Calculated properties

- tetragonal Ca₃MnO₄ (space group P4/mmm): SevenNet-l3i5 (machine-learned potential) (remark: not the ground state) shear modulus (Hill average) 65.75 GPa, Young's modulus (Hill average) 164.8 GPa, elastic constant C11 201.5 GPa, elastic constant C12 70.02 GPa, elastic constant C13 67.37 GPa, elastic constant C33 191.1 GPa
- trigonal CSi₃ (space group P3m1): GFN1-xTB (tight binding) shear modulus (Hill average) 62.65 GPa, Young's modulus (Hill average) 159.1 GPa, elastic constant C11 189.8 GPa, elastic constant C12 60.32 GPa, elastic constant C13 67.98 GPa, elastic constant C33 281.0 GPa
- tetragonal Cd₂HgSeTe₂ (space group I-4m2): PBEsol (remark: doubtful) shear modulus (Hill average) 13.07 GPa, Young's modulus (Hill average) 35.74 GPa, elastic constant C11 65.96 GPa, elastic constant C12 31.21 GPa, elastic constant C13 38.89 GPa, elastic constant C33 53.77 GPa
- cubic RbMnF₃: PBEsol shear modulus (Hill average) 30.65 GPa, Young's modulus (Hill average) 80.14 GPa, largest spin moment on one atom 4.102 μB, Poisson's ratio (Hill average) 0.307, longitudinal speed of sound in a polycrystal 5.002 km/s, transverse speed of sound in a polycrystal 2.638 km/s; vs measured: shear modulus 34.1 GPa (cubic perovskite, 295 K, Hill average of single-crystal elastic constants, ultrasonic pulse), Poisson's ratio 0.283 (perovskite (cubic), 295 K, Hill average from single-crystal constants, ultrasonic pulse), longitudinal speed of sound 5.115 km/s (perovskite, 300 K, Hill average of measured single-crystal constants, ultrasonic pulse), transverse speed of sound 2.81 km/s (perovskite structure, polycrystal)
- tetragonal BaCaSn₂O₆ (space group P4/mmm): MACE-MPA-0 (machine-learned potential) shear modulus (Hill average) 80.13 GPa, Young's modulus (Hill average) 202.3 GPa, elastic constant C11 262.8 GPa, elastic constant C12 87.45 GPa, elastic constant C13 77.53 GPa, elastic constant C33 266.6 GPa
- hexagonal Cu₂SbBi (space group P-6m2): PET-OMat-S (machine-learned potential) shear modulus (Hill average) 21.42 GPa, Young's modulus (Hill average) 58.49 GPa, elastic constant C11 99.01 GPa, elastic constant C12 64.00 GPa, elastic constant C13 56.76 GPa, elastic constant C33 97.68 GPa
- trigonal Ti₇CrN₈ (space group P-3m1): SevenNet-l3i5 (machine-learned potential) shear modulus (Hill average) 141.6 GPa, Young's modulus (Hill average) 362.4 GPa, Poisson's ratio (Hill average) 0.280, longitudinal speed of sound in a polycrystal 9.257 km/s, transverse speed of sound in a polycrystal 5.120 km/s, elastic Debye temperature 799.4 K
- orthorhombic TiTaW₆ (space group Pmmm): PET-MAD-S 1.6 (machine-learned potential) shear modulus (Hill average) 97.57 GPa, Young's modulus (Hill average) 252.9 GPa, Poisson's ratio (Hill average) 0.296, longitudinal speed of sound in a polycrystal 4.444 km/s, transverse speed of sound in a polycrystal 2.393 km/s, elastic Debye temperature 314.2 K
- Cr2PAs (space group P-6m2): PET-OMat-S (machine-learned potential) shear modulus (Hill average) 53.39 GPa, Young's modulus (Hill average) 122.8 GPa, elastic constant C11 79.24 GPa, elastic constant C12 19.03 GPa, elastic constant C13 61.74 GPa, elastic constant C33 181.9 GPa
- Ga3Al2SbAs4 (space group R3m): MACE-MPA-0 (machine-learned potential) shear modulus (Hill average) 29.96 GPa, Young's modulus (Hill average) 77.81 GPa, elastic constant C11 112.6 GPa, elastic constant C12 43.65 GPa, elastic constant C13 36.00 GPa, elastic constant C33 123.0 GPa
- rhombohedral TiB₁₂C₂ (space group R-3m): PET-OMAD-S (machine-learned potential) shear modulus (Hill average) 160.6 GPa, Young's modulus (Hill average) 383.4 GPa, elastic constant C11 448.5 GPa, elastic constant C12 151.4 GPa, elastic constant C13 48.99 GPa, elastic constant C33 486.0 GPa
- fluorite-type PtAl₂ (space group Fm-3m): SevenNet-0 (machine-learned potential) shear modulus (Hill average) 27.79 GPa, Young's modulus (Hill average) 77.63 GPa, elastic constant C11 150.3 GPa, elastic constant C12 112.3 GPa, elastic constant C44 35.87 GPa, Poisson's ratio (Hill average) 0.397
- trigonal CoPdCu (space group P3m1): MACE-MPA-0 (machine-learned potential) shear modulus (Hill average) 64.71 GPa, Young's modulus (Hill average) 171.2 GPa, elastic constant C11 265.1 GPa, elastic constant C12 121.7 GPa, elastic constant C13 92.93 GPa, elastic constant C33 303.8 GPa
- fcc Fe (space group Fm-3m): PET-OMat-S (machine-learned potential) (remark: not the ground state) shear modulus (Hill average) 99.41 GPa, Young's modulus (Hill average) 227.2 GPa, elastic constant C11 165.6 GPa, elastic constant C12 76.27 GPa, elastic constant C44 168.4 GPa, Poisson's ratio (Hill average) 0.143; vs measured: Young's modulus 120 GPa (austenite (fcc), 1185 K, dynamic technique), C11 154 GPa (γ (fcc), single crystal, 1428 K, adiabatic, approximate), C12 122 GPa (γ (fcc), single crystal, 1428 K, adiabatic, approximate), C44 77 GPa (fcc, 1428 K); Fe (Im-3m): shear modulus 83 GPa (298 K); Fe (α, bcc, Im-3m): Poisson's ratio 0.28
- La2PbSnO6 (space group R-3): SevenNet-l3i5 (machine-learned potential) shear modulus (Hill average) 37.91 GPa, Young's modulus (Hill average) 99.58 GPa, elastic constant C11 173.8 GPa, elastic constant C12 91.50 GPa, elastic constant C13 44.92 GPa, elastic constant C33 120.7 GPa
- trigonal GeSSe (space group P3m1): LDA shear modulus (Hill average) 14.10 GPa, Young's modulus (Hill average) 37.96 GPa, elastic constant C11 93.12 GPa, elastic constant C12 62.89 GPa, elastic constant C13 25.34 GPa, elastic constant C33 33.49 GPa
- tetragonal CoNiIn₂ (space group P4/mmm): MACE-MPA-0 (machine-learned potential) shear modulus (Hill average) 47.39 GPa, Young's modulus (Hill average) 126.0 GPa, elastic constant C11 155.9 GPa, elastic constant C12 105.1 GPa, elastic constant C13 106.8 GPa, elastic constant C33 158.9 GPa
- rhombohedral Zn₃InScO₆ (space group R3m): MACE-MPA-0 (machine-learned potential) shear modulus (Hill average) 46.24 GPa, Young's modulus (Hill average) 124.0 GPa, elastic constant C11 203.7 GPa, elastic constant C12 121.4 GPa, elastic constant C13 77.46 GPa, elastic constant C33 208.0 GPa
- Sn3Ge4Si3 (space group Cm): GFN1-xTB (tight binding) shear modulus (Hill average) 27.95 GPa, Young's modulus (Hill average) 73.76 GPa, Poisson's ratio (Hill average) 0.320, Vickers hardness (empirical estimate) 4.220 GPa, longitudinal speed of sound in a polycrystal 4.737 km/s, transverse speed of sound in a polycrystal 2.440 km/s
- Ga6P3AsSb2 (space group Pm): SevenNet-0 (machine-learned potential) shear modulus (Hill average) 22.34 GPa, Young's modulus (Hill average) 59.20 GPa, Poisson's ratio (Hill average) 0.325, Vickers hardness (empirical estimate) 3.373 GPa, longitudinal speed of sound in a polycrystal 4.223 km/s, transverse speed of sound in a polycrystal 2.151 km/s
- cubic Sr₂Ta₂O₇ (space group Fd-3m): MACE-MPA-0+D3(BJ) (machine-learned potential) shear modulus (Hill average) 85.76 GPa, Young's modulus (Hill average) 215.1 GPa, elastic constant C11 235.9 GPa, elastic constant C12 100.6 GPa, elastic constant C44 100.5 GPa, Poisson's ratio (Hill average) 0.254
- monoclinic GaAl₂B₃N₆ (space group Cm): SevenNet-0+D3(BJ) (machine-learned potential) shear modulus (Hill average) 112.3 GPa, Young's modulus (Hill average) 293.4 GPa, Poisson's ratio (Hill average) 0.306, Vickers hardness (empirical estimate) 16.96 GPa, longitudinal speed of sound in a polycrystal 9.960 km/s, transverse speed of sound in a polycrystal 5.269 km/s
- rhombohedral LiInO₂ (space group R-3m): PBEsol shear modulus (Hill average) 48.19 GPa, Young's modulus (Hill average) 124.9 GPa, highest zone-centre vibration of the computed cell 502.2 cm⁻¹, Poisson's ratio (Hill average) 0.296, longitudinal speed of sound in a polycrystal 5.326 km/s, transverse speed of sound in a polycrystal 2.866 km/s
- tetragonal Sn₃Si (space group P-4m2): PBEsol shear modulus (Hill average) 26.84 GPa, Young's modulus (Hill average) 68.27 GPa, elastic constant C11 88.37 GPa, elastic constant C12 24.44 GPa, elastic constant C13 36.48 GPa, elastic constant C33 77.24 GPa
- monoclinic NiAu₂AgSn₄ (space group P2/m): SevenNet-l3i5 (machine-learned potential) shear modulus (Hill average) 16.61 GPa, Young's modulus (Hill average) 46.06 GPa, Poisson's ratio (Hill average) 0.387, longitudinal speed of sound in a polycrystal 3.046 km/s, transverse speed of sound in a polycrystal 1.309 km/s, elastic Debye temperature 156.8 K
- SiC (space group R-3m): PBE shear modulus (Hill average) 161.4 GPa, Young's modulus (Hill average) 377.7 GPa, elastic constant C11 457.5 GPa, elastic constant C12 72.85 GPa, elastic constant C13 42.83 GPa; vs measured: SiC (phase not stated, 4-layer polytype): Young's modulus 428 GPa (ceramic, 298 K, densified with 1.65 wt% Al at 2200 C, mixed 4H/6H/15R polytypes); SiC (α, P63mc): shear modulus 191 GPa (polycrystal, dynamic resonance)
- cubic FeIr₃ (space group Pm-3m): PET-OMat-S (machine-learned potential) (remark: not the ground state) shear modulus (Hill average) 160.1 GPa, Young's modulus (Hill average) 353.8 GPa, elastic constant C11 300.1 GPa, elastic constant C12 73.92 GPa, elastic constant C44 202.1 GPa, Poisson's ratio (Hill average) 0.105
- orthorhombic MgCoO₂ (space group Pmmm): rigid-ion Morse (force field) shear modulus (Hill average) 97.87 GPa, Young's modulus (Hill average) 244.9 GPa
- tetragonal Fe₂Co₂Pd₃ (space group I4mm): EAM (force field) shear modulus (Hill average) 54.76 GPa, Young's modulus (Hill average) 149.1 GPa, elastic constant C11 255.6 GPa, elastic constant C12 124.3 GPa, elastic constant C13 166.2 GPa, elastic constant C33 193.6 GPa
- tetragonal FeNi₆Al (space group P4/mmm): SevenNet-0 (machine-learned potential) shear modulus (Hill average) 57.62 GPa, Young's modulus (Hill average) 156.7 GPa, elastic constant C11 283.3 GPa, elastic constant C12 107.8 GPa, elastic constant C13 165.8 GPa, elastic constant C33 231.1 GPa
- hexagonal BP (space group P-6m2): LDA shear modulus (Hill average) 48.68 GPa, Young's modulus (Hill average) 120.0 GPa, elastic constant C11 427.7 GPa, elastic constant C12 128.3 GPa, elastic constant C13 -0.10 GPa; vs measured: BP (F-43m): shear modulus 157 GPa (polycrystal, derived from nanoindentation modulus and X-ray bulk modulus), Young's modulus 362 GPa (polycrystal, nanoindentation)
- cubic NbTa (space group Pm-3m): PET-OMat-S (machine-learned potential) shear modulus (Hill average) 18.18 GPa, Young's modulus (Hill average) 52.74 GPa, elastic constant C11 225.3 GPa, elastic constant C12 152.9 GPa, elastic constant C44 11.02 GPa, Poisson's ratio (Hill average) 0.450